Simulation summary

We ran SevenNet-0 (machine-learned potential) on As1 Nb1 S1 [Immm, No. 71] (+3% uniaxial deformation along [001]) and found that its strain-induced change in total energy is 4.003 meV atom⁻¹ and its applied uniaxial stress (σ > 0 for tension) is 2.372 GPa.
We ran HISS+SOC on In1 Mg1 N1 O1 [Pmc2_1, No. 26] and found that its computed band gap Eg is 2.60 eV.
We ran MS2 on Au1 In1 Sb1 [P3m1, No. 156] (remark: doubtful: it includes the strain energy of another functional's geometry) and found that its E_form is -0.08 eV/atom.
When Ni2 Pd1 Pt1 V2 [Pmm2, No. 25] is calculated with r2SCAN+SOC, the cell volume per atom is 12.7 Å³ per atom.
We ran r2SCAN-L on Ti3GaC [Cmcm] (-1.6% uniaxial strain along [001]) and found that its electronic DOS in a window of about ±0.2 eV centered on the Fermi energy is 0.663 states/eV per atom.
We ran r²SCAN on C2 Si1 Ti1 [P6_3mc, No. 186] (remark: without LO-TO splitting) and found that its highest phonon wavenumber at q = 0 (without LO–TO splitting) is 815 cm⁻¹.
When Mg1 Te2 Zn1 [R3m, No. 160] is calculated with GGA-PBEsol (remark: without LO-TO splitting), the highest phonon wavenumber at q = 0 (without LO–TO splitting) is 265 cm⁻¹.
We ran PBEsol+DMFT on Ni5 Pd1 [Cmmm, No. 65] and found that its largest screened d-shell local moment in the paramagnetic phase is 0.436 μ_B, its largest unscreened (instantaneous) d-shell local moment is 1.045 μ_B and its ratio of the quasiparticle effective mass to the band mass is 2.516.
When Cd1 O6 Pb1 Te1 [P312, No. 149] is calculated with BEEF-vdW (remark: without LO-TO splitting), the highest phonon wavenumber at q = 0 (without LO–TO splitting) is 617 cm⁻¹.
When Al1 B2 Ru2 [P4/mbm, No. 127] is calculated with HSE, the E_form is -0.45 eV/atom.
We ran GW (G₀W₀@PBE) on wurtzite CdSe [P63mc] (-1.5% biaxial strain in the (0001) plane) and found that its computed minimum vertical band gap is 1.276 eV. When unstrained CdSe (hexagonal, P63mc) is measured, the band gap is 1.74 eV.
We ran rVV10 on Mo2 S1 Se2 Te1 [R3m, No. 160] (+2.4% equibiaxial strain in (0001)) (remark: without LO-TO splitting) and found that its highest phonon wavenumber at q = 0 (without LO–TO splitting) is 388 cm⁻¹.
We ran r²SCAN on Ba2HgGe [Fm-3m] (remark: without LO-TO splitting) and found that its highest phonon wavenumber at q = 0 (without LO–TO splitting) is 97 cm⁻¹.
When C2 Mo3 N2 Ta1 [P3m1, No. 156] is calculated with PET-OMAD-S (machine-learned potential), the E_form is -0.44 eV/atom.
When Cr2 Fe1 Pd2 [Cmcm, No. 63] is calculated with PBEsol+SOC, the net spin moment is 0.65 μB/atom.
We ran GGA-PBEsol on Ca3 S4 Sn1 [P4/mmm, No. 123] and found that its Debye temperature ΘD from the average sound velocity is 387.0 K.
When rutile TiO2 [P4_2/mnm, No. 136] is calculated with MACE-MPA-0+D3(BJ) (machine-learned potential), the cell volume per atom is 10.5 Å³ per atom. Experiment gives it a volume of 10.40 Å³/atom (diffraction).
When Ag1 Al2 Cu1 Te4 [I-42m, No. 121] is calculated with HISS, the computed band gap Eg is 1.89 eV.
We ran HSE on GdSnO [C2/m] and found that its max. atomic spin moment ms is 6.934 μ_B.
We ran GGA-PBEsol on C2 Nb4 P1 Sn1 [P-6m2, No. 187] and found that its cell volume per atom is 14.4 Å³ per atom.
When Ta8Cd [I4/mmm] is calculated with PET-OMat-S (machine-learned potential), the elastic tensor component C44 is 81.03 GPa and the Hill-averaged Poisson ratio is 0.361.
When Cd2 Hg1 Mg2 Se1 Te4 [Cm, No. 8] is calculated with HSE, the computed band gap Eg is 1.61 eV.
We ran WC on N3 Y1 Zr2 [I4/mmm, No. 139] (+0.5% equibiaxial strain in (001)) and found that its electronic DOS in a window of about ±0.2 eV centered on the Fermi energy is 0.269 states/eV per atom, its strain-induced change in total energy is 1.084 meV atom⁻¹ and its mean biaxial stress (tension positive) is 2.606 GPa.
We ran r2SCAN+D3(BJ) on Al2 Br1 Cl2 I3 [P1, No. 1] and found that its E_form is -1.30 eV/atom.
We ran BEEF-vdW on Ge1 H2 Rb1 [C2, No. 5] and found that its computed band gap Eg is 1.81 eV.
When Al2 Ba1 Zn2 [P4/mmm, No. 123] is calculated with HSE, the E_form is -0.21 eV/atom.
We ran PBEsol+D3(BJ)-ATM on Cs2 H6 In1 Na1 [Fm-3m, No. 225] and found that its cell volume per atom is 15.8 Å³ per atom.
We ran r2SCAN-L on Pb1 Rh4 Sn7 [P-43m, No. 215] and found that its E_mix (ref. RhSn2 and RhPb2, both Fm-3m) is 6.706 meV atom⁻¹.
We ran r²SCAN on C3 Ge1 Si3 Sn5 [P31m, No. 157] and found that its E_form is 0.72 eV/atom.
When Ca2 Rh3 Zn1 [R-3m, No. 166] is calculated with r²SCAN, the E_form is -0.50 eV/atom.
When rhombohedral ZnIn2S4 (+1.5% equibiaxial strain in (0001)) is calculated with rVV10, the cell volume per atom is 24.2 Å³ per atom. Measurements on unstrained ZnIn2S4 (R3m) find a volume of 22.65 Å³/atom (diffraction).
We ran r2SCAN+SOC on W2IrPt [Cmmm] and found that its electronic DOS in a window of about ±0.2 eV centered on the Fermi energy is 0.544 states/eV per atom, its mean Fermi speed is 4.775 10⁵ m/s and its E − E(Pmm2) is 50.93 meV atom⁻¹.